DFT results

When ReMo₃C₂ (space group P6̄m2, no. 187) is calculated with DFT (r2SCAN), the bulk modulus is 336 GPa. When Pd₂Pr₂O₇ (space group Fd3̄m, no. 227) is calculated with DFT (r2SCAN), the volume is 12.9 Å³/atom. When Ag₆Ba₅C₃₂ (space group P2/m, no. 10) is calculated with r2SCAN+rVV10, the mean surface energy of the equilibrium shape is 0.77 J/m², the share of the equilibrium shape on its main form of face is 69 %, the flatness of the equilibrium shape is 5.48, the elongation of the equilibrium shape is 1.04, the sphericity of the equilibrium shape is 0.60 and the formation energy of a 5 nm particle is 0.056 eV per atom. We ran DFT (r2SCAN) on a neutral O vacancy in TaO(AsO4) (space group P41212) (O-rich) and found that its defect formation energy is 2.35 eV. We ran r2SCAN+rVV10 on CsK2In2AlSe6 (space group I4cm) and found that its flatness of the equilibrium shape is 1 and its mean surface energy of the equilibrium shape is 0.36 J/m². We ran r2SCAN+rVV10 on the AuYBaTe₃(010) surface (space group Cmcm, no. 63) and found that its surface energy is 0.55 J/m2. When UOTe (P4/nmm) is measured, the volume is 20.12 Å³/atom (diffraction). When UOTe (space group P4/nmm, no. 129) is calculated with r2SCAN+rVV10, the volume is 20.2 Å³/atom. When TiV2O4(OH)2 (space group Pnma) is calculated with r2SCAN+U, the density is 3.95 g/cm³ and the energy above competing phases is 14 meV/atom. We ran DFT (r2SCAN) on InPt₂Ba₂ (space group C2/c, no. 15) and found that its bulk modulus is 58 GPa. We ran DFT (r2SCAN) on GaInCu₂O₄ (space group P3̄m1, no. 164) and found that its shear modulus is 47 GPa and its Young's modulus is 127 GPa. We ran r2SCAN+rVV10 on AlBi₂YSr₄O₁₂ (space group R3̄, no. 148) and found that its energy of formation is -2.62 eV/atom. We ran DFT (r2SCAN) on the Ga₂AgHf₇(115) surface (space group P4/mmm, no. 123) and found that its work function is 4.12 eV. We ran DFT (r2SCAN) on the HfMgRb₂O₂F₄(100) surface (space group P4/mmm, no. 123) (remark: may be polar) and found that its surface energy is 0.84 J/m2. When CuSe (space group Pbca, no. 61) is calculated with hybrid DFT (HSE06), the calculated least direct gap is 1.22 eV and the calculated band gap with spin-orbit coupling is 0.87 eV. We ran DFT (r2SCAN) on BeCu₇Ge (space group Cm, no. 8) and found that its net moment is 0.00 μB/atom. We ran DFT (r2SCAN) on Ga₂ZnCu₃Si₅AsP₁₂ (space group I4̄, no. 82) and found that its density is 3.68 g/cm³, its energy above competing phases is 28 meV/atom and its cohesive energy is 3.87 eV/atom. We ran DFT (r2SCAN) on Pt₇CoFe (space group P312, no. 149) and found that its shear modulus is 85 GPa and its Young's modulus is 230 GPa. We ran HSEsol on Ta₁₇TiMnLi₁₇O₃₆ (space group Cm, no. 8) and found that its calculated band gap is 2.42 eV. Measurements on WCu2O4 (P1) find a volume of 12.58 Å³/atom (diffraction). We ran r2SCAN+U on WCu₂O₄ (space group I4₁/amd, no. 141) and found that its volume is 13.2 Å³/atom. When HgTi₃C₂ (space group P6₃/mmc, no. 194) is calculated with DFT (r2SCAN), the net moment is 0.00 μB/atom. We ran hybrid DFT (HSE06) on BiLuO₄ (space group P4/nbm, no. 125) and found that its calculated band gap is 2.13 eV. When Zr32C31 (space group Pm-3m) is calculated with DFT (r2SCAN), the volume is 13.3 Å³/atom. We ran DFT (r2SCAN) on the (001) surface of ThCr2Si2-type SrCo2Si2 (space group I4/mmm) (no spin) and found that its work function is 1.72 eV. We ran r2SCAN+rVV10 on B₄As₃S₄ (space group P3̄, no. 147) and found that its calculated band gap is 1.01 eV. When cubic Cr₃B₇O₁₃Br boracite is calculated with r2SCAN+U, the density is 3.86 g/cm³ and the energy above competing phases is -55 meV/atom. We ran DFT (r2SCAN) on TiCaSrO₄ (space group P4/nmm, no. 129) and found that its density is 4.38 g/cm³ and its cohesive energy is 6.18 eV/atom. We ran RPBE on Ni₈Fe₇Ge₈ (space group F4̄3m, no. 216) (compare: mixture) and found that its volume in RPBE is 15.24 Å³ per atom, its formation energy in RPBE is -0.027 eV per atom and its largest moment on an atom in RPBE is 2.96 μB. We ran r2SCAN+U on VNiO₄ (space group P1̄, no. 2) and found that its shear modulus is 93 GPa and its Young's modulus is 232 GPa. When CaMgCdTe3 (space group Cc) is calculated with r2SCAN+rVV10, the net moment is 0.00 μB/atom. We ran DFT (r2SCAN) on V₂InLi₃O₈ (space group R3, no. 146) and found that its electronic permittivity by r2SCAN is 3.11. When the PdNiTe(201) surface (space group P4/nmm, no. 129) (non-spin-polarized) is calculated with r2SCAN+rVV10, the surface energy is 0.86 J/m2. We ran DFT (r2SCAN) on Hf₂Lu₂Ba₅O₁₁F₂ (space group I4/mmm, no. 139) and found that its net moment is 0.00 μB/atom.